Calculated properties

| crystal | symmetry | system | experiment | functional | remark | result |
|---|---|---|---|---|---|---|
| PbSbAsO6 | P312 | - | - | DFT-PBE | - | a 5.186 Å; unit-cell edge length c 5.505 Å; density ρ 6.472 g/cm3; mean nearest-neighbour distance 1.977 Å; minimum first-shell coordination distance d_min of Pb 2.588 Å; maximum first-shell Pb–neighbour separation r_max 2.588 Å |
| orthorhombic FeLiF3 | Cmc21 | ε_biax = +1.2% in the (001) plane | - | DFT (LDA) | - | a 2.750 Å; b lattice parameter 14.99 Å; unit-cell edge length c 4.795 Å; density ρ 4.024 g/cm3; mean nearest-neighbour distance 1.919 Å; minimum first-shell coordination distance d_min of F 1.859 Å |
| trigonal Rh2PtRu3 | P3m1 | - | - | DFT (LDA) | - | a 2.689 Å; unit-cell edge length c 12.93 Å; density ρ 14.45 g/cm3; mean nearest-neighbour distance 2.607 Å; minimum first-shell coordination distance d_min of Ru 2.561 Å; maximum first-shell Ru–neighbour separation r_max 2.726 Å |
| LiLaSb2O7 | I-4m2 | - | - | DFT (LDA) | - | a 3.874 Å; unit-cell edge length c 19.35 Å; density ρ 5.732 g/cm3; mean nearest-neighbour distance 2.022 Å |
| tetragonal Ni2OF2 | P42/nmc | - | - | PBE+U | - | a 7.976 Å; unit-cell edge length c 5.485 Å |
| rhombohedral WHfCSi | R3m | - | - | DFT-PBEsol | - | a 3.194 Å; unit-cell edge length c 19.01 Å; density ρ 11.93 g/cm3; mean nearest-neighbour distance 2.279 Å; minimum first-shell coordination distance d_min of W 2.136 Å; maximum first-shell W–neighbour separation r_max 2.136 Å |
| Ga5Al3Se8 | P3m1 | +1% biaxial strain in the (0001) plane | - | PBE+D3(BJ) | - | a 3.798 Å; unit-cell edge length c 31.87 Å; density ρ 4.427 g/cm3; mean nearest-neighbour distance 2.478 Å; minimum first-shell coordination distance d_min of Ga 2.452 Å; maximum first-shell Ga–neighbour separation r_max 2.496 Å |
| orthorhombic FePbRbF5 | Imma | - | - | PBE+U | - | a 6.398 Å; b lattice parameter 7.872 Å; unit-cell edge length c 12.62 Å |
| SnTi2ZrS8 | - | 2D form | - | DFT-PBEsol | - | a 3.509 Å; b lattice parameter 12.20 Å; mean nearest-neighbour distance 2.437 Å; distance between the outermost atomic planes 3.266 Å; minimum first-shell coordination distance d_min of Ti 2.340 Å; maximum first-shell Ti–neighbour separation r_max 2.529 Å |
| monoclinic Ti3HfN4 | C2/m | ε_biax = +1.5% in the (001) plane | - | DFT (r2SCAN) | - | a 10.25 Å; b lattice parameter 3.101 Å; unit-cell edge length c 5.263 Å; density ρ 7.621 g/cm3; mean nearest-neighbour distance 2.127 Å; minimum first-shell coordination distance d_min of N 2.087 Å |
| monoclinic Cr2Ta4K2O13 | C2/m | - | - | PBE+U | - | a 16.61 Å; b lattice parameter 3.949 Å; unit-cell edge length c 9.723 Å; lattice parameter β (conventional cell) 102.5 degrees |
| orthorhombic Zn4PtMn3 | Cmmm | nonmagnetic calculation | - | DFT-PBEsol | - | a 7.773 Å; b lattice parameter 7.207 Å; unit-cell edge length c 3.573 Å; density ρ 10.31 g/cm3; mean nearest-neighbour distance 2.456 Å |
| Na4RuPtSb4 | C2/m | +1.5% uniaxial strain along [010] | - | DFT (r2SCAN) | - | a 14.05 Å; b lattice parameter 6.344 Å; unit-cell edge length c 5.723 Å; density ρ 5.706 g/cm3; mean nearest-neighbour distance 2.836 Å; minimum first-shell coordination distance d_min of Ru 2.641 Å |
| HfTi3VN5 | Cm | - | - | DFT (r2SCAN) | - | a 10.01 Å; b lattice parameter 3.037 Å; unit-cell edge length c 7.435 Å; density ρ 7.476 g/cm3; mean nearest-neighbour distance 2.073 Å; lattice parameter β (conventional cell) 119.5 degrees |
| monoclinic MoNb2HfN4 | P2/m | ε_biax = +1% in the (001) plane | - | DFT-PBEsol | - | a 5.087 Å; b lattice parameter 2.954 Å; unit-cell edge length c 5.751 Å; density ρ 9.918 g/cm3; mean nearest-neighbour distance 2.214 Å; minimum first-shell coordination distance d_min of Nb 2.218 Å |
| cubic ZnMg3O4 | Pm-3m | uniaxial [111] strain of +1.2% | - | DFT-PBEsol | - | a 4.239 Å; density ρ 4.412 g/cm3; mean nearest-neighbour distance 2.119 Å; minimum first-shell coordination distance d_min of O 2.119 Å; maximum first-shell O–neighbour separation r_max 2.119 Å; ⟨ε⊥⟩ -0.226 % |
| orthorhombic Mo3WC4 | Pmm2 | ε_biax = +1.6% in the (001) plane | - | DFT (r2SCAN) | - | a 2.869 Å; b lattice parameter 5.927 Å; unit-cell edge length c 5.002 Å; density ρ 10.14 g/cm3; mean nearest-neighbour distance 2.206 Å; minimum first-shell coordination distance d_min of C 2.199 Å |
| monoclinic NiCo2RuSi8 | C2/m | external pressure of 6 GPa | - | DFT-PBE | - | a 12.71 Å; b lattice parameter 3.777 Å; unit-cell edge length c 6.620 Å; density ρ 5.322 g/cm3; mean nearest-neighbour distance 2.300 Å; minimum first-shell coordination distance d_min of Ni 2.312 Å |
| cubic VSrO3 | Pm-3m | nonmagnetic calculation | VSrO3 (Pm-3m): a = 3.84 Å (diffraction) | DFT-PBE | - | a 3.864 Å; density ρ 5.369 g/cm3; mean nearest-neighbour distance 2.092 Å |
| hexagonal Cu2La | P6/mmm | - | a = 4.346, c = 3.82 Å (300 K, powder X-ray diffraction) | DFT-PBEsol | - | a 4.287 Å; unit-cell edge length c 3.749 Å; density ρ 7.401 g/cm3; mean nearest-neighbour distance 2.685 Å |
| Fe2PBi | P-6m2 | at 7.5 GPa | - | DFT-PBE | doubtful | a 3.238 Å; unit-cell edge length c 6.528 Å; density ρ 9.848 g/cm3; minimum first-shell coordination distance d_min of Bi 2.739 Å; maximum first-shell Bi–neighbour separation r_max 2.739 Å; (V − V0)/V0 -5.971 % |
| tetragonal ZrPb3O5 | I4/mcm | external pressure of 6 GPa | - | DFT-PBEsol | - | a 6.707 Å; unit-cell edge length c 11.93 Å; density ρ 9.811 g/cm3; mean nearest-neighbour distance 2.173 Å; minimum first-shell coordination distance d_min of Zr 1.943 Å; maximum first-shell Zr–neighbour separation r_max 1.943 Å |
| orthorhombic PdPt5Ge2Si | Amm2 | external pressure of 9 GPa | - | DFT (r2SCAN) | - | a 3.543 Å; b lattice parameter 11.31 Å; unit-cell edge length c 6.511 Å; density ρ 15.97 g/cm3; mean nearest-neighbour distance 2.470 Å; minimum first-shell coordination distance d_min of Si 2.458 Å |
| tetragonal Ni2CoSi6 | I4/mmm | - | - | DFT-PBE | - | a 3.822 Å; unit-cell edge length c 16.14 Å; density ρ 4.857 g/cm3; mean nearest-neighbour distance 2.323 Å |